First-principles data

With WC, we obtain for TaVC2 in P-6m2 (on the lattice of TaNbC2) a net magnetic moment μ of 0.21 μ_B/atom.

Calculations on hexagonal close-packed elemental magnesium with PBEsol yield a density of states N(E) averaged over approximately EF ± 0.2 eV of 0.409 states/eV per atom, an unscreened plasma energy averaged over polarisation directions of 7.706 eV, an intraband plasma energy for polarisation parallel to the basal plane of 7.555 eV, a free-carrier plasma energy in the c direction of 8.000 eV, a directionally averaged resistivity–mean free path product of 9.481 10⁻¹⁶ Ω m² and a basal-plane ρλ of 9.732 10⁻¹⁶ Ω m².

With MACE-MPA-0 (machine-learned potential), we obtain for Hf3MoAl2N2 in P3m1 a Hill shear modulus of 79.19 GPa, a Young's modulus (Voigt–Reuss–Hill average) of 202.6 GPa, a c11 of 245.4 GPa, a c12 of 84.74 GPa, a c13 of 117.4 GPa and a c33 of 251.5 GPa.

Calculations on elemental sodium in C2/m with PBE yield a density of states N(E) averaged over approximately EF ± 0.2 eV of 0.470 states/eV per atom, a Fermi velocity averaged over the Fermi surface of 10.06 10⁵ m/s, an unscreened plasma energy averaged over polarisation directions of 6.035 eV, a directionally averaged resistivity–mean free path product of 13.98 10⁻¹⁶ Ω m² and an E − E_bcc of -2.07 meV per atom. Experiment gives Na (Im-3m) a plasma energy of 5.91 eV (from optical plasma edge, core polarisation neglected).

With optB86b-vdW, we obtain for B3As2N in P3m1 a volume of 11.3 Å3/atom.

With PBEsol, we obtain for LiAg2Al in Fm-3m (remark: without LO-TO splitting) a highest Γ-point phonon frequency of 368 cm⁻¹.

Calculations on rhombohedral Bi in R-3m with PET-OMAD-S (machine-learned potential) (remark: without LO-TO splitting) yield a highest Γ-point phonon frequency of 91 cm⁻¹. When it is measured, the highest zone-centre phonon is 2.9 THz, or 96.7 cm⁻¹ (A7, A1g mode, pump-probe coherent phonon).

With PBEsol, we obtain for germanium carbide in R-3m (-2.4% biaxial strain in the (0001) plane) a c44 of 87.44 GPa, an energy difference ΔE with respect to the unstrained lattice of 21.24 meV per atom, an average in-plane stress (tensile positive) of -12.00 GPa, a Hill-averaged Poisson ratio of 0.226, an aggregate compressional wave velocity VP of 7.867 km s⁻¹ and a transverse wave speed cT in a polycrystalline solid of 4.682 km s⁻¹.

With PBEsol, we obtain for CdPbS2 in P-4m2 a volume of 29.5 Å3/atom.

Calculations on Mo3Ni in Pm-3m with vdW-DF2 yield a lowest Γ-point phonon frequency excluding acoustic modes (imaginary reported as negative) of 157.7 cm⁻¹.

With PBEsol, we obtain for zinc-blende aluminium antimonide (+0.75% uniaxial strain along [111]) a lattice constant a of 6.164 Å, a density ρ of 4.218 g/cm³, an average nearest-neighbor distance of 2.667 Å, a min. Sb–1NN distance of 2.667 Å, a first-shell Sb bond distance (max.) of 2.675 Å and an average strain perpendicular to the loading direction of -0.165 %. Experimentally, unstrained AlSb (F-43m) has a density of 4.18 g/cm³ (solid at its melting point). Experimentally, unstrained AlSb (sphalerite, F-43m) has a = 6.136 Å (298 K).

Calculations on cubic barium dichloride with PBEsol yield a bulk elastic modulus of 34 GPa. In the lab, BaCl2 (Pnma) shows a bulk modulus of 47.2 GPa.

With PBEsol, we obtain for alpha′-Ag3In a bulk elastic modulus of 104 GPa.

With optB88-vdW, we obtain for LuScInN3 in I4mm a computed bandgap energy of 0.48 eV.

Calculations on β-Sn in I41/amd (at 1 GPa) with MACE-MPA-0 (machine-learned potential) (remark: without LO-TO splitting) yield a highest Γ-point phonon frequency of 116 cm⁻¹. In experiments on Sn (β-Sn, I41/amd), the highest zone-centre phonon is 126.6 cm⁻¹ (Γ5 mode, zero-pressure value of fit to pressure data, Raman spectroscopy).

Calculations on MgZnTe2 in R3m with LDA yield a CBM effective mass of 0.11 mₑ.

With LDA, we obtain for Janus SnSSe in P3m1 (+2% biaxial strain in the (0001) plane) a lowest Γ-point phonon frequency excluding acoustic modes (imaginary reported as negative) of 150.8 cm⁻¹.

With Stillinger-Weber (force field), we obtain for Zn2SSe in P3m1 (-0.8% biaxial strain in the (0001) plane) a volume of 21.2 Å3/atom.

With HSE06@PBE, we obtain for zinc-blende gallium monophosphide (+1.6% biaxial strain in the (001) plane, other dimensions held) a computed Eg (direct) of 2.442 eV. Measurements on unstrained GaP (zincblende, F-43m) find a smallest direct gap of 2.78 eV (300 K).

Calculations on cubic boron monoarsenide with r2SCAN yield a CBM effective mass of 0.29 mₑ.

Calculations on Nb2Si2CN in P4mm with PBEsol yield a c33 of 339.4 GPa, a c44 of 131.6 GPa, an unscreened plasma energy averaged over polarisation directions of 5.835 eV, an intraband plasma energy for polarisation parallel to the basal plane of 6.064 eV, a free-carrier plasma energy in the c direction of 5.348 eV and a directionally averaged resistivity–mean free path product of 10.11 10⁻¹⁶ Ω m².

Calculations on tetragonal tin monophosphide with PBEsol yield a lattice constant a of 3.820 Å, a cell length c of 5.936 Å, a density ρ of 5.739 g/cm³ and an average nearest-neighbor distance of 2.612 Å. As measured, it has a = 3.831, c = 5.963 Å (GeP type, tetragonal, high-pressure phase quenched to ambient, powder X-ray diffraction) and a density of 5.68 g/cm³ (GeP type, tetragonal, high-pressure phase quenched to ambient, powder X-ray diffraction).

With PBEsol, we obtain for tetragonal lead(II) titanate in P4mm (at 5 GPa) (remark: without LO-TO splitting) a highest Γ-point phonon frequency of 598 cm⁻¹. When PbTiO3 (tetragonal, P4mm) at ambient pressure is measured, the highest zone-centre phonon is 794 cm⁻¹ (single crystal, A1(LO3) mode, Raman).

With LAK, we obtain for zinc-blende ZnTe (at 0.5 GPa) a volume of 29.8 Å3/atom. In the lab, ZnTe (F-43m) at ambient pressure shows a volume of 28.08 Å³/atom (diffraction).

With optB88-vdW, we obtain for Ti3AlC in Pm-3m (-2.25% biaxial strain in the (001) plane) a density of states N(E) averaged over approximately EF ± 0.2 eV of 0.618 states/eV per atom.

With PBE+D2, we obtain for L12 scandium trialuminide (at 10 GPa) (remark: without LO-TO splitting) a highest Γ-point phonon frequency of 377 cm⁻¹.

Calculations on Tl2NaRhF6 in Fm-3m with PBEsol yield a computed bandgap energy of 1.67 eV.

With EDIP (force field), we obtain for 2H-SiC in P63mc (+2.25% shear strain between [0001] and [11-20]) an energy difference ΔE with respect to the unstrained lattice of 2.326 meV per atom and a τ of 3.179 GPa.

Calculations on MgHgS2 in P-4m2 (on the lattice of CdHgS2) with WC yield a computed Eg (direct) of 0.892 eV.

With PBEsol, we obtain for TiCu2Al in Fm-3m a density of states N(E) averaged over approximately EF ± 0.2 eV of 0.420 states/eV per atom, a Fermi velocity averaged over the Fermi surface of 5.023 10⁵ m/s, a Hill shear modulus of 64.19 GPa, a Young's modulus (Voigt–Reuss–Hill average) of 168.3 GPa, a c11 of 186.4 GPa and a c12 of 129.3 GPa.

Calculations on delta′-niobium(III) nitride in P6_3/mmc with PET-MAD-S 1.6 (machine-learned potential) yield a lowest Γ-point phonon frequency excluding acoustic modes (imaginary reported as negative) of 174.8 cm⁻¹.

With PBEsol, we obtain for BeHgS2 in P3m1 a density ρ of 5.918 g/cm³, an average nearest-neighbor distance of 2.194 Å, a lattice constant a of 3.714 Å, a cell length c of 6.429 Å and a mean Hg-site bond distance (CN = 4) of 2.499 Å.